Calculated properties

formula, space group, case, theory, result, experiment
wurtzite aluminium nitride, -, +2% uniaxial strain along [0001], DD-r2SCANH, calculated lowest direct bandgap 6.518 eV, "unstrained AlN (wurtzite, P63mc): band gap 6.3 eV (298 K)"
trigonal TiSnS₄, "P3̄m1, No. 164", -, HSE06+D3(BJ), calculated lowest direct bandgap 1.406 eV, -
stannite Cu2ZnGeSe4, I-42m, -, HSE03, calculated lowest direct bandgap 0.636 eV, "Cu2ZnGeSe4 (I-4): band gap 1.38 eV (powder, diffuse reflectance)"
tetradymite-type Bi₂Se₂Te, -, +3.6% shear strain between [1-100] and [11-20], HSE06+D3(BJ), calculated lowest direct bandgap 0.943 eV; strain energy per atom 3.834 meV per atom; shearing stress 1.177 GPa, "unstrained Bi2Se2Te (alloy, R-3m): band gap 0.25 eV (ARPES at 10-80 K)"
ZnCdSSe, Cm, at 0.5 GPa, evGW@r2SCAN, calculated lowest direct bandgap 2.604 eV, "Cd0.5Zn0.5S0.5Se0.5 (wurtzite, P63mc): band gap 2.45 eV (film, 300 K, optical transmission)"
stannite Cu₂CdGeTe₄, -, -, GW (G0W0 from HSE06), calculated lowest direct bandgap 0.658 eV, -
rhombohedral ordered Mg₀.₂₅Zn₀.₇₅Se, "R3m, No. 160", -, HISS+SOC, calculated lowest direct bandgap 2.855 eV, -
trigonal GeBi₄Te₇, "P3̄m1, No. 164", -2.4% uniaxial strain along [11-20], DFT (LDA), calculated lowest direct bandgap 0.237 eV, "unstrained GeBi4Te7 (layered, alternating Bi2Te3 quintuple and GeBi2Te4 septuple layers, PbBi4Te7 type, P-3m1): band gap 0.17 eV (single crystal, 23 K, ARPES)"
triclinic CaMg₃Sb₂N₆, "P1, No. 1", -, DFT-HSE06, calculated lowest direct bandgap 2.677 eV, -
monoclinic BiInS₃, "P2₁/m, No. 11", +0.8% biaxial strain in the (010) plane, DFT-HSE06, calculated lowest direct bandgap 2.385 eV, "BiInS3 (Pnma): band gap 1.3 eV (film, 500 nm, optical absorption)"
orthorhombic GaAl₂NP₂, "Imm2, No. 44", -, DFT-r2SCAN, calculated lowest direct bandgap 1.013 eV, -
tetragonal Mg₂Zn₃S₄Se, "I4̄m2, No. 119", -, vdW-DF-cx, calculated lowest direct bandgap 2.526 eV, -
monoclinic LiBeN, "P2₁/c, No. 14", -, DFT (LDA), calculated lowest direct bandgap 2.844 eV, -
rhombohedral InGa₄P₂Sb₃, "R3m, No. 160", on the lattice of InGa4P2As3, TASK, calculated lowest direct bandgap 0.290 eV, -
ZnSiN2, R-3m, +0.5% uniaxial strain along [0001], DFT-r2SCAN, calculated lowest direct bandgap 3.421 eV, -
SrTiN2, R-3m, on the lattice of SrHfN2, GW (G0W0 from r2SCAN), calculated lowest direct bandgap 1.360 eV, "unstrained SrTiN2 (P4/nmm): band gap 1.63 eV (polycrystal, optical absorption edge)"